Calculated properties

Within GGA-PBEsol, Pb2ZrNbO6 (lead zirconium niobium oxide) (space group P4/mmm) (initial structure: P4/mmm) is found to have a computed bandgap of 0.00 eV.

Within optB86b-vdW, intermetallic FePtPdNi (space group Pmmm) is found to have a volume per atom of 13.3 Å3/atom.

Within GGA-PBE, HfNiSi2 (hafnium nickel silicide) (space group Pmma) (at a pressure of 6 GPa) is found to have a volume per atom of 14.6 Å3/atom.

Within SevenNet-l3i5 (machine-learned potential), Hf2Ta2NbC5 (hafnium tantalum niobium carbide) (space group R-3m) ((0001)-plane biaxial strain: +2%) is found to have a volume per atom of 12.1 Å3/atom.

Within CHGNet 0.3.0 (machine-learned potential), rocksalt hafnium monocarbide is found to have a volume per atom of 12.6 Å3/atom.

TiNb4CN4 (space group C2/m) (uniaxial strain ∥ [100]: +1%) was studied in DFT-LDA, where its volume per atom equals 10.3 Å3/atom.

Ba3ZrTi2O9 (barium zirconium titanium oxide) (space group Pmm2) was studied in GGA-PBE, where its heat of formation equals -3.19 eV/atom.

chalcopyrite zinc silicon arsenide ((100)-plane biaxial strain: -2%) was studied in mBJ, where its effective mass of electrons equals 0.38 mₑ.

Within r2SCAN+D3(BJ), WMoS2Se2 (space group Pm) ((001)-plane biaxial strain: +1.5%) (remark: doubtful) is found to have an effective mass of electrons of 0.57 mₑ.

Within PET-OMat-S (machine-learned potential), Ti3CoNi4Si4 (titanium cobalt nickel silicide) (space group Pm) is found to have a Hill shear modulus of 71.91 GPa, a Hill-averaged Young's modulus of 189.4 GPa, a VRH Poisson's ratio of 0.317, a longitudinal wave velocity of the polycrystalline aggregate of 6.683 km s⁻¹, an aggregate shear-wave velocity VS of 3.461 km s⁻¹ and a θD^el of 494.7 K.

TiPt2NiSi4 (titanium platinum nickel silicide) (space group Pm) (uniaxial strain ∥ [010]: -2%) was studied in GGA-PBE, where its a-axis lattice constant equals 5.549 Å, its b equals 3.437 Å, its lattice parameter c equals 6.170 Å, its crystallographic density Dx equals 8.595 g/cm^3, its average nearest-neighbor distance equals 2.427 Å and its shortest Pt–neighbor distance in the first coordination shell equals 2.428 Å.

Sb3As (space group R-3m) (+3% biaxial strain in the (0001) plane, other dimensions held) was studied in DFT-LDA (remark: without LO-TO splitting), where its maximum zone-center phonon frequency (no LO-TO splitting) equals 173 cm^-1.

GaAlO3 (space group Pmn21) was studied in GGA-PBEsol, where its effective mass of electrons equals 0.39 mₑ.

intermetallic Hg2AuBi (space group F-43m) was studied in GGA-PBEsol, where its volume per atom equals 23.0 Å3/atom.

Within GGA-PBE, SnWO5 (space group Pmn21) (+3% uniaxial strain along [100], other dimensions held) is found to have an effective mass of electrons of 0.67 mₑ.

intermetallic WRh3 (space group P6_3/mmc) ((0001)-plane biaxial strain: +2%) was studied in GGA-PBE, where its volume per atom equals 14.7 Å3/atom. As measured, unstrained WRh3 (P63/mmc) has a volume of 14.00 Å³/atom (diffraction).

A sheet of MgP2SnS6 was studied in GLLB-SC, where its computed Eg (direct) equals 3.618 eV.

ScCu2InO4 (scandium copper indium oxide) (space group C2/m) was studied in DFT-LDA (remark: doubtful), where its direction-averaged hole mass mh (harmonic mean) equals 3.079 mₑ.

Within SevenNet-l3i5 (machine-learned potential), CdGa2GeN4 (space group I-4) ((001) in-plane biaxial strain of +1.5%, no out-of-plane cell relaxation) is found to have an energy relative to the unstrained structure of 6.194 meV atom⁻¹ and an average in-plane stress (tensile positive) of 5.065 GPa.

Within DFT-LDA, InSbPAs (space group Pmm2) is found to have a computed bandgap of 0.00 eV.

Cd8S4Se3Te (space group Pm) (uniaxial strain ∥ [001]: -1%) was studied in GGA-PBE (remark: doubtful: the gap is so narrow that the bands may be inverted), where its direction-averaged hole mass mh (harmonic mean) equals 0.183 mₑ.

InGaO3 (space group R-3) was studied in GGA-PBE, where its volume per atom equals 11.6 Å3/atom. Measurements on InGaO3 (P63/mmc) find a volume of 11.42 Å³/atom (diffraction).

GaB2N2P (space group Cm) (at a pressure of 10 GPa) was studied in rev-vdW-DF2, where its volume per atom equals 11.0 Å3/atom.

Within DFT-LDA, intermetallic YSn2Pb (space group P4/mmm) (remark: without LO-TO splitting) is found to have a maximum zone-center phonon frequency (no LO-TO splitting) of 145 cm^-1.